First-principles data

crystal & space group & system & functional & remark & result & experimental value \\
\hline
Ru$_{4}$Ni intermetallic & #71 & (001) surface, 13.1 Å thick layer & LDA & - & DOS near E$_{F}$ (about ±0.2 eV) 1.138 states/eV per atom & - \\
CsRu2As2 & I4/mmm & (101) surface, 7.7 Å film & r2SCAN & - & DOS near E$_{F}$ (about ±0.2 eV) 0.695 states/eV per atom & - \\
CoSn$_{2}$ (cobalt distannide) & #140 & (101) surface, 8.2 Å thick layer & r2SCAN+rVV10 & - & DOS near E$_{F}$ (about ±0.2 eV) 0.637 states/eV per atom & - \\
USi$_{3}$ (uranium trisilicide) & #221 & (311) surface, 12.0 Å thick layer & PBEsol & - & DOS near E$_{F}$ (about ±0.2 eV) 1.181 states/eV per atom & - \\
Y$_{5}$P$_{4}$S & #87 & (110) surface, 12.5 Å thick layer & PBEsol & - & DOS near E$_{F}$ (about ±0.2 eV) 0.183 states/eV per atom & - \\
LaYBi intermetallic & #129 & (100) surface, 9.2 Å thick layer & r2SCAN+SOC & - & DOS near E$_{F}$ (about ±0.2 eV) 1.253 states/eV per atom & - \\
TaCoNi$_{2}$ intermetallic & - & (100) thin film, t ≈ 7 Å, outermost Co atoms replaced with Ru & PBEsol & - & DOS near E$_{F}$ (about ±0.2 eV) 1.076 states/eV per atom & - \\
TiTaNbRh intermetallic & #99 & - & mBEEF & - & DOS near E$_{F}$ (about ±0.2 eV) 0.684 states/eV per atom; Fermi-surface average of v$_{F}$ 3.868 10⁵ m/s & - \\
Co (cobalt) & #225 & - & LDA & - & DOS near E$_{F}$ (about ±0.2 eV) 1.170 states/eV per atom; Fermi-surface average of v$_{F}$ 3.670 10⁵ m/s; spin polarization around the Fermi energy -70.08 %; maximum local spin moment 1.620 Bohr magnetons & Co (cubic close-packed (fcc), nanocrystalline, Fm-3m): ordered moment = 1.8 μB (film, 21.6 nm, for Co, 300 K, SQUID magnetometry) \\
PtAu & P4/nmm & (100) surface, 11.2 Å film & HSE06 & - & DOS near E$_{F}$ (about ±0.2 eV) 0.432 states/eV per atom & - \\
Ta$_{2}$W$_{3}$ intermetallic & #166 & - & PBEsol & - & DOS near E$_{F}$ (about ±0.2 eV) 0.404 states/eV per atom & - \\
ordered MoSi$_{0.5}$Ge$_{1.5}$ & #8 & - & r2SCAN & - & DOS near E$_{F}$ (about ±0.2 eV) 0.115 states/eV per atom & - \\
W$_{5}$Ag intermetallic & #65 & (100) surface, 9.1 Å thick layer & HISS & - & DOS near E$_{F}$ (about ±0.2 eV) 0.637 states/eV per atom & - \\
Ti$_{2}$Co intermetallic & #140 & (100) surface, 11.6 Å thick layer & SCAN+rVV10 & - & DOS near E$_{F}$ (about ±0.2 eV) 1.211 states/eV per atom & - \\
YZnSn$_{2}$ intermetallic & #129 & (100) surface, 6.5 Å thick layer & r2SCAN+SOC & - & DOS near E$_{F}$ (about ±0.2 eV) 0.628 states/eV per atom & - \\
Ir$_{3}$Cu$_{4}$Al$_{3}$ intermetallic & #10 & (100) surface, 11.3 Å thick layer & r2SCAN+SOC & - & DOS near E$_{F}$ (about ±0.2 eV) 0.416 states/eV per atom & - \\
barium nickel tin antimonide BaNi$_{2}$SnSb & #129 & (100) surface, 6.8 Å thick layer & PBEsol & - & DOS near E$_{F}$ (about ±0.2 eV) 0.876 states/eV per atom & - \\
SrCaAu$_{2}$Zn$_{2}$ intermetallic & #164 & (11-20) surface, 9.0 Å thick layer & BEEF-vdW & - & DOS near E$_{F}$ (about ±0.2 eV) 0.552 states/eV per atom & - \\
Ta$_{4}$VMo intermetallic & #123 & (110) surface, 9.0 Å thick layer & r2SCAN & doubtful & DOS near E$_{F}$ (about ±0.2 eV) 1.019 states/eV per atom & - \\
HfGeTe & - & (100) film, about 10 Å thick, with Si for the outermost Ge & vdW-DF3-opt2 & - & DOS near E$_{F}$ (about ±0.2 eV) 0.349 states/eV per atom & - \\
La$_{3}$GeS$_{2}$ & #71 & - & rMS-RPBEl & - & DOS near E$_{F}$ (about ±0.2 eV) 0.334 states/eV per atom & - \\
Zr6GeSb2 & P-62m & (10-10) surface, 13.0 Å film & BEEF-vdW & - & DOS near E$_{F}$ (about ±0.2 eV) 0.888 states/eV per atom & - \\
tantalum molybdenum selenide TaMo$_{3}$Se$_{8}$ & #6 & atomically thin sheet, N = 2 layers & HSE06 & - & DOS near E$_{F}$ (about ±0.2 eV) 0.263 states/eV per atom & - \\
MoFePtNi & I-4m2 & (100) surface, 7.2 Å film & PBEsol & - & DOS near E$_{F}$ (about ±0.2 eV) 1.033 states/eV per atom; spin polarization around the Fermi energy -16.00 %; maximum local spin moment 2.668 Bohr magnetons & - \\
Mg$_{5}$Rh$_{6}$Cu intermetallic & #71 & (001) surface, 6.5 Å thick layer & HSE06 & - & DOS near E$_{F}$ (about ±0.2 eV) 0.673 states/eV per atom & - \\
Lu2Cu2In & P4/mbm & (100) surface, 10.9 Å film & BEEF-vdW & - & DOS near E$_{F}$ (about ±0.2 eV) 0.775 states/eV per atom & - \\
Hf$_{3}$RuZn$_{2}$ intermetallic & #123 & (110) surface, 6.9 Å thick layer & HSE06 & - & DOS near E$_{F}$ (about ±0.2 eV) 0.832 states/eV per atom & - \\
Co2CuAl3 & P4/mmm & (110) surface, 6.0 Å film & HSE06 & - & DOS near E$_{F}$ (about ±0.2 eV) 0.226 states/eV per atom; spin polarization around the Fermi energy 3.99 % & - \\
HfZrSbAs & P-6m2 & (11-20) surface, 9.7 Å film & r2SCAN & - & DOS near E$_{F}$ (about ±0.2 eV) 0.453 states/eV per atom & - \\
Al₂Au₂Dy & P4/nmm, #129 & - & PBEsol & - & DOS near E$_{F}$ (about ±0.2 eV) 1.658 states/eV per atom; spin polarization around the Fermi energy -74.18 %; maximum local spin moment 4.660 Bohr magnetons & - \\
Ta$_{3}$W$_{2}$Mo$_{2}$ intermetallic & #2 & (001) surface, 11.9 Å thick layer & PBEsol & - & DOS near E$_{F}$ (about ±0.2 eV) 0.728 states/eV per atom & - \\
Ni8In & I4/mmm & - & r2SCAN & - & DOS near E$_{F}$ (about ±0.2 eV) 1.177 states/eV per atom; spin polarization around the Fermi energy -68.22 %; maximum local spin moment 0.613 Bohr magnetons & - \\